{"formula": "Ag1 Ba1 Mg1(100) slab", "sg": "I4/mmm", "case": "7.1 Å thick film", "xc": "r²SCAN+SOC", "E_surf [J/m²]": 0.54}
{"formula": "Al1 Ga2 O6 Sc1(001) slab", "sg": "C2/c", "case": "10.3 Å thick film", "xc": "DFT-LDA", "calculated band gap [eV]": 2.49}
{"formula": "B2 O6 Ra1 Sn1", "sg": "R-3", "case": "Zr atom occupying a Sn lattice site, 1 of 7 replaced", "xc": "HSE06 hybrid DFT", "calculated maximum bandgap in the neighbourhood of the Fermi energy [eV]": 5.576, "calculated E_gap (HOMO-LUMO) [eV]": 5.576}
{"formula": "ZnHfN2", "sg": "R-3m", "xc": "HSE03", "calculated band gap [eV]": 2.03}
{"formula": "Al5 Ru6 W1", "sg": "Cmmm", "xc": "MACE-MPA-0 (machine-learned potential)", "polycrystalline shear modulus in the Voigt-Reuss-Hill approximation [GPa]": 133.4, "E_Hill [GPa]": 337.3, "VRH Poisson's ratio": 0.264, "polycrystalline longitudinal elastic wave velocity v_l [km/s]": 6.717, "shear sound speed (polycrystalline) [km/s]": 3.804, "Debye temperature Θ_D from the average sound velocity [K]": 524.0}
{"formula": "Co3 Si1", "sg": "P6₃/mmc", "case": "Mo atom occupying a Co lattice site, 1 of 18 replaced", "xc": "HSE12", "electronic DOS in a window of about ±0.4 eV centered on the Fermi energy [states/eV per atom]": 0.273}
{"formula": "Ga1 Rh4 Sc3", "sg": "R-3m", "xc": "HSE03", "remark": "doubtful: the average over energy may be far from the value at the Fermi level itself, and can even change the other way", "electronic DOS in a window of about ±0.4 eV centered on the Fermi energy [states/eV per atom]": 0.225}
{"formula": "Ag2 In1 O4 Sc1(10-10) slab", "sg": "P-3m1", "case": "5.6 Å thick film", "xc": "HSE12s", "calculated band gap [eV]": 2.32}
{"formula": "Ga1 Pd2 Y1(100) slab", "sg": "Pnma", "case": "7.3 Å thick film", "xc": "r2SCAN meta-GGA", "remark": "doubtful", "electronic DOS in a window of about ±0.2 eV centered on the Fermi energy [states/eV per atom]": 0.599}
{"formula": "Mo2 Ta1 Ti1(110) slab", "sg": "P4mm", "case": "11.1 Å thick film", "xc": "GGA-PBEsol", "work function φ [eV]": 4.62}
{"formula": "Ba1 Bi1 Pt1(11-20) slab", "sg": "P6₃/mmc", "case": "9.4 Å thick film", "xc": "r2SCAN meta-GGA", "⟨d_NN⟩ [Å]": 2.891, "distance between the top and bottom atomic planes of the slab [Å]": 7.859, "shortest interatomic contact [Å]": 2.673}
{"formula": "La2 Mn1 Pt4 Si3", "sg": "P-4m2", "case": "Fe atom occupying a Mn lattice site, 1 of 4 replaced", "xc": "PET-OMat-S (machine-learned potential)", "remark": "not the ground state", "energy of substitution [eV]": 0.14}
{"formula": "Ca2 Ge3 Mn1 Ni4", "sg": "C222", "xc": "GGA-PBEsol", "remark": "not the ground state", "electronic DOS in a window of about ±0.4 eV centered on the Fermi energy [states/eV per atom]": 0.710, "spin polarization ratio near the Fermi energy [%]": -4.60, "largest atomic spin magnetic moment [μB]": 3.302}
{"formula": "Al7 As4 Ga1 Sb4", "sg": "R3m", "case": "S atom occupying a Sb lattice site (site 2 of 4), 1 of 12 replaced", "xc": "r2SCAN meta-GGA", "energy of substitution [eV]": 0.06}
{"formula": "I1 Nd1 O4 Sb2", "sg": "P4/mmm", "xc": "HSE06 hybrid DFT", "calculated band gap [eV]": 1.37}
{"formula": "Rh4 Sc4 Y5(110) slab", "sg": "I4/m", "case": "8.3 Å thick film", "xc": "r2SCAN meta-GGA", "⟨d_NN⟩ [Å]": 2.781, "distance between the top and bottom atomic planes of the slab [Å]": 8.021, "shortest interatomic contact [Å]": 2.555}
{"formula": "Sr2ScBiO6", "sg": "P21/c", "case": "Y substituting for Sr, 1 in 8", "xc": "r²SCAN+rVV10+SOC", "calculated maximum bandgap in the neighbourhood of the Fermi energy [eV]": 1.944, "calculated E_gap (HOMO-LUMO) [eV]": 0.000}
{"formula": "Ag8 Pd3(100) slab", "sg": "C2/m", "case": "8.6 Å thick film", "xc": "mBEEF", "work function φ [eV]": 4.33}
{"formula": "Ba1 Co1 Mn1 P2", "sg": "I-4m2", "xc": "SOGGA11", "cell volume per atom [Å^3/atom]": 18.7}
{"formula": "Cs4 O4 Ru1(010) slab", "sg": "C2/m", "case": "6.6 Å thick film", "xc": "r²SCAN+rVV10", "total magnetic moment per atom [μB/atom]": 0.22}
{"formula": "CoNi2Cu", "sg": "I4/mmm", "xc": "DFT-LDA", "total magnetic moment per atom [μB/atom]": 0.65}
{"formula": "Hg5O4Cl2", "sg": "Ibam", "xc": "r2SCAN meta-GGA", "lattice constant a [Å]": 6.153, "lattice parameter b [Å]": 11.78, "c lattice constant [Å]": 11.67, "measured": "a = 6.02, b = 11.5, c = 11.75 Å (diffraction, on the paper's own axes)"}
{"formula": "Mn2CrCo6Ge3", "sg": "C2/m", "xc": "GGA-PBEsol", "electronic DOS in a window of about ±0.4 eV centered on the Fermi energy [states/eV per atom]": 0.593, "spin polarization ratio near the Fermi energy [%]": 59.12, "largest atomic spin magnetic moment [μB]": 2.893, "ΔE_mix vs. P4/mmm MnCo₂Ge and P4/mmm CrCo₂Ge [meV/atom]": 4.187}
{"formula": "Ca1 La2 Mg5(100) slab", "sg": "I4/mmm", "case": "7.4 Å thick film", "xc": "r2SCAN meta-GGA", "work function φ [eV]": 3.17}
{"formula": "In2 Mg2 Sr1 Zn2", "sg": "R-3m", "case": "neutral Sr vacancy, 49-atom supercell", "xc": "HSE12s", "electronic DOS in a window of about ±0.4 eV centered on the Fermi energy [states/eV per atom]": 0.276}
{"formula": "Al3 Au1 Ni4", "sg": "P4/mmm", "case": "Zn atom occupying an Al lattice site (site 1 of 3), 1 of 12 replaced", "xc": "r²SCAN+SOC", "electronic DOS in a window of about ±0.4 eV centered on the Fermi energy [states/eV per atom]": 0.459}
{"formula": "Ag2 La5 Zn1", "sg": "I4/mcm", "case": "neutral Zn vacancy, 32-atom supercell", "xc": "GGA-PBEsol", "electronic DOS in a window of about ±0.4 eV centered on the Fermi energy [states/eV per atom]": 1.169}
{"formula": "Br6 Ge1 Sb1 Tl1", "sg": "P312", "case": "neutral interstitial Cu, 27-atom supercell", "xc": "r²SCAN+D3(BJ)", "net spin magnetization integrated over the cell [μB]": 1, "largest atomic spin magnetic moment [μB]": 0.134}
{"formula": "Mn2IrO4", "sg": "Cmmm", "xc": "SevenNet-0 (machine-learned potential)", "cell volume per atom [Å^3/atom]": 12.8}
{"formula": "Pt2 Te1(0001) slab", "sg": "P6₃/mmc", "case": "4.3 Å thick film", "xc": "HSE06 hybrid DFT", "electronic DOS in a window of about ±0.2 eV centered on the Fermi energy [states/eV per atom]": 0.611}
{"formula": "Rb2AgAuH6", "sg": "I4/mmm", "xc": "DFT-LDA", "remark": "doubtful", "m_e* [m_0]": 0.88}
{"formula": "Al1 Ru1 Ta1 V1(110) slab", "sg": "F-43m", "case": "6.6 Å thick film", "xc": "GGA-PBEsol", "work function φ [eV]": 4.67}